First-principles data

tetragonal La2O2Se (lanthanum oxyselenide) in I4/mmm, +0.5% biaxial strain in the (001) plane by AM05 => calculated VBM–CBM gap 2.41 eV
Pb3HgSeTe3 in Amm2 by DFT-HSE06 => calculated VBM–CBM gap 0.74 eV
zircon-type ScPO4 in I41/amd by HSE03 => calculated VBM–CBM gap 6.41 eV; vs measured: band gap = 7.2 eV
trigonal HgSiAsH in P3m1, on the lattice of HgSiPH by DFT-HSE06 => calculated VBM–CBM gap 1.33 eV
cubic K3TlF4 in Pm-3m by DD-r2SCANH => calculated VBM–CBM gap 6.76 eV
ScOF in F-43m by MS2 => calculated VBM–CBM gap 5.22 eV
monoclinic ordered LiTlS0.5Te1.5 in C2, -0.5% biaxial strain in the (001) plane by DFT-PBEsol => calculated VBM–CBM gap 0.60 eV
tetragonal SrCu2GeSi in I4mm, on the lattice of SrAg2GeSi by HISS => calculated VBM–CBM gap 0.00 eV
tetragonal YPd6Al in P4/mmm by DFT-HSE06 => calculated VBM–CBM gap 0.00 eV
Ag2SiSeTe2 in Cmc21 by DFT-r2SCAN => calculated VBM–CBM gap 0.64 eV
2H-tungsten(IV) telluride by GW (G₀W₀@HSE06) => calculated VBM–CBM gap 1.30 eV; vs measured: WTe2 (1T' monolayer, Pmn21): band gap = 0.06 eV (monolayer, film, ARPES)
tetragonal ZnAg2TiS4 in I-4 by RS-DDH+SOC => calculated VBM–CBM gap 2.03 eV
Ta2PtPd in Cmmm, +1.5% biaxial strain in the (001) plane, other dimensions held by DFT-HSE06 => calculated VBM–CBM gap 0.00 eV
cubic Cs2AgPbF6 in Fm-3m by LAK => calculated VBM–CBM gap 0.00 eV
cubic BaSrSn in F-43m by DFT-PBEsol => calculated VBM–CBM gap 0.24 eV
monoclinic ordered GeS0.5Se1.5 in Cm, -2.4% biaxial strain in the (001) plane by r2SCANh => calculated VBM–CBM gap 1.91 eV